DFT results

With r²SCAN, we obtain for TiSi (Cmmm, No. 65) (remark: doubtful) an average Fermi velocity of 4.618 10⁵ m/s. With LDA, we obtain for a (1 0 1)-oriented Zr₂Si surface (I4/mcm, No. 140) (10.3 Å thin film) (remark: doubtful: it includes the strain energy of another functional's geometry) a surface formation energy of 2.26 J/m2. With GGA-PBEsol, we obtain for In₂ScGa₃N₆ (Cm, No. 8) (remark: doubtful: the cell and its end members may not have kept one structure) an InGa₂N₃–InSc₂N₃ mixing energy (Cm endmembers as reference) of 24.88 meV/atom. With rVV10, we obtain for a sheet of WReS3Te (P21/m) (1 layer) a cleavage energy Ecl of 0.46 J/m2. Calculations on beta-GaN with PBE0@PBE yield a calculated Eg of 3.65 eV. Experiment gives it a band gap of 3.24 eV (zincblende, 300 K, direct). With GGA-PBEsol, we obtain for a sheet of HfZrSnSe₆ an ionisation energy of 5.73 eV. Calculations on a (1 1 0)-oriented HfFeSe surface (F4̄3m, No. 216) (6.1 Å thin film) with GGA-PBE (remark: doubtful) yield a workfunction of 3.57 eV. With r²SCAN+rVV10, we obtain for cubic Laves phase LaRu₂ a D(E) averaged from about 0.4 eV below to about 0.4 eV above EF of 1.230 states/eV per atom. Calculations on the (11-20) surface of NaLiAl2S4 (P3m1) (9.6 Å film) with PET-MAD-S 1.6 (machine-learned potential) yield a surface formation energy of 0.11 J/m2. With SevenNet-l3i5+D3(BJ) (machine-learned potential), we obtain for a neutral vacant O site (VO) (next to 1 Si) in Mg₂TiSiO₆ (Cm, No. 8) (30-site supercell, all Δμ = 0 relative to the elemental phases) an energy of formation of 6.14 eV. Calculations on a (0 1 0)-oriented Sn₂Si₃CGe₄ surface (Cm, No. 8) (5.8 Å thin film) with GGA-PBE yield a workfunction of 4.44 eV. Calculations on neutral interstitial H (Hᵢ) in InGaAl₂Sb₄ (Pmm2, No. 25) (32-site supercell, all Δμ = 0 relative to the elemental phases) with GGA-PBEsol yield an energy of formation of 1.33 eV. With SevenNet-0 (machine-learned potential), we obtain for a (1 0 0)-oriented VWN₂ surface (Imm2, No. 44) (8.5 Å thin film) a surface formation energy of 1.77 J/m2. With LDA, we obtain for a Co-for-Cu substitution (CoCu) (site 3 of 3) in eta2-AlCu (substitution level 1/15) a cell length a of 11.83 angstrom, a b of 4.007 angstrom, a lattice parameter c of 6.731 angstrom, an average distance from the dopant site to its 11 nearest neighbors of 2.505 angstrom and a per-atom volume change ΔV/V0 of -0.644 %. Calculations on a neutral Ti vacancy in HfTiN2 (P4/mmm) (32-atom cell) with r²SCAN yield a D(E) averaged from about 0.4 eV below to about 0.4 eV above EF of 0.368 states/eV per atom. With revPBE+D3, we obtain for the (11-20) surface of CdZnSeTe (R3m) (6.6 Å film) an E_vac − E_CBM of 3.52 eV. Calculations on an O-for-F substitution (OF) in cubic SrF₂ (substitution level 1/16) with r²SCAN yield a cell spin magnetic moment of 1 μ_B. Calculations on a (1 0 0)-oriented SrAgCoAs₂ surface (P4/nmm, No. 129) (4.4 Å thin film) with GGA-PBE yield a workfunction of 3.21 eV. With GGA-PBE, we obtain for a (0001)-oriented corundum-type In₂O₃ surface (9.8 Å thin film) a ⟨dNN⟩ of 2.102 angstrom, a distance between the top and bottom atomic planes of the slab of 7.561 angstrom and a closest atom–atom distance of 2.009 angstrom. Calculations on Ta₃NbO₁₀ (P1, No. 1) with r²SCAN (remark: doubtful: it includes the strain energy of another functional's geometry) yield a formation energy per atom of -3.04 eV atom⁻¹. Calculations on Mo₂GeSi₃ (Amm2, No. 38) with PET-OMAD-S (machine-learned potential) yield a formation energy per atom of -0.49 eV atom⁻¹. Calculations on an Y-for-Sc substitution (YSc) in NaScSe₂O₆ (Pnma, No. 62) (substitution level 1/4) with LAK yield a calculated maximum gap around the Fermi energy of 4.440 eV and a calculated energy gap between occupied and unoccupied states of 4.440 eV. Experiment gives undoped NaScSe2O6 (Pnma) an optical gap of 5.5 eV (298 K, UV-vis diffuse reflectance). With WC, we obtain for a neutral vacant Si site (VSi) in B20 NiSi (P2₁3, No. 198) (supercell size: 32 atoms) a D(E) averaged from about 0.4 eV below to about 0.4 eV above EF of 0.337 states/eV per atom. With r²SCAN, we obtain for a (1 0 0)-oriented ScPO₄ surface (I4̄, No. 82) (5.7 Å thin film) a calculated smallest direct gap of 5.409 eV. With r²SCAN, we obtain for a (0 0 1)-oriented MgHf₂O₅ surface (Cmcm, No. 63) (10.4 Å thin film) an ionisation energy of 5.64 eV. With SevenNet-0 (machine-learned potential), we obtain for a (0 1 0)-oriented In₄GaPAs₄ surface (Imm2, No. 44) (6.3 Å thin film) a surface formation energy of 0.45 J/m2. Calculations on a (1 0 0)-oriented TaVO₅ surface (Pmn2₁, No. 31) (9.4 Å thin film) with HSEsol yield a calculated smallest direct gap of 3.211 eV. Calculations on a (0 1 0)-oriented HfTiSi₂ surface (P2₁/m, No. 11) (3.7 Å thin film) with r²SCAN yield a workfunction of 4.20 eV. Calculations on a B-for-C substitution (BC) in 3C-SiC (substitution level 1/27) with GGA-PBEsol (remark: doubtful: the moment doesn't fit the electron count, so bands are partly filled on this k-mesh) yield a cell spin magnetic moment of 0.777 μ_B and a largest atomic spin magnetic moment of 0.124 μ_B. Calculations on AgAlSSe (Cc, No. 9) with GGA-PBEsol yield a cell length a of 8.151 angstrom, a b of 8.169 angstrom, a lattice parameter c of 6.687 angstrom, a theoretical density of 4.575 g/cm3, a ⟨dNN⟩ of 2.356 angstrom and a conventional unit cell angle β of 126.7 °. With GGA-PBEsol, we obtain for a (0 0 1)-oriented RuPd₂NiGe₂ surface (P4̄m2, No. 115) (6.4 Å thin film) a workfunction of 4.79 eV. With GGA-PBE, we obtain for VNbN2 (Cmc21) a D(E) averaged from about 0.2 eV below to about 0.2 eV above EF of 0.155 states/eV per atom.